{"formula": "TiSnS2Se2", "case": "2D sheet", "xc": "r2SCAN", "vacuum work function [eV]": 6.2}
{"formula": "CaTaO3", "sg": "Pm-3m, No. 221", "xc": "MACE-MPA-0 (machine-learned potential)", "bulk modulus [GPa]": 194}
{"formula": "SrTiNi2Sb2", "sg": "R3m, No. 160", "xc": "PET-OMat-S (machine-learned potential)", "VRH shear modulus G [GPa]": 41.58, "E_VRH [GPa]": 104.4, "elastic constant C11 [GPa]": 140.7, "elastic constant C12 [GPa]": 46.88, "elastic constant C13 [GPa]": 41.97, "elastic constant C33 [GPa]": 105.4}
{"formula": "AlBNAs", "sg": "R3m, No. 160", "xc": "LDA", "remark": "without LO-TO splitting", "top zone-centre optical mode [1/cm]": 883}
{"formula": "MgCd2STe2", "sg": "Imm2, No. 44", "xc": "TASK", "calculated band gap [eV]": 2.2}
{"formula": "TaMo2B6", "sg": "P6/mmm", "case": "+4.5% shear strain between [11-20] and [1-100]", "xc": "PBEsol", "remark": "doubtful", "E(ε) − E(0) [meV atom⁻¹]": 11.60}
{"formula": "PbHgTe2", "sg": "P3m1, No. 156", "xc": "PET-OMat-S+D3(BJ) (machine-learned potential)", "remark": "without LO-TO splitting", "top zone-centre optical mode [1/cm]": 136}
{"formula": "ZrGeSi4N8", "sg": "Pm, No. 6", "case": "-3.6% biaxial strain in the (001) plane, other dimensions held", "xc": "GFN1-xTB (tight binding)", "E(ε) − E(0) [meV atom⁻¹]": 34.34, "mean biaxial stress (tension positive) [GPa]": -13.66}
{"formula": "polar orthorhombic ZrO2", "xc": "revTPSS", "calculated band gap [eV]": 3.9, "experiment": "ZrO2 (P21/c): band gap 5.5 eV"}
{"formula": "ordered Al0.75Ga0.25Bi", "sg": "P-43m, No. 215", "case": "+1% biaxial strain in the (001) plane", "xc": "HSEsol", "calculated smallest direct gap [eV]": 0.226}
{"formula": "CoO", "sg": "Cmc21, No. 36", "xc": "PBE", "remark": "doubtful", "near-Fermi-level density of states (DOS, window half-width ≈ 0.4 eV) [states/eV per atom]": 0.585}
{"formula": "WN", "sg": "P63/mmc, No. 194", "xc": "PBE", "near-Fermi-level density of states (DOS, window half-width ≈ 0.2 eV) [states/eV per atom]": 0.633, "average electron speed at the Fermi level [10⁵ m/s]": 4.657, "VRH shear modulus G [GPa]": 109.0, "E_VRH [GPa]": 297.5, "νH": 0.364, "polycrystalline longitudinal elastic wave velocity vl [km s⁻¹]": 5.635, "experiment": "WN (phase not stated): Young's modulus 390 GPa (single crystal)"}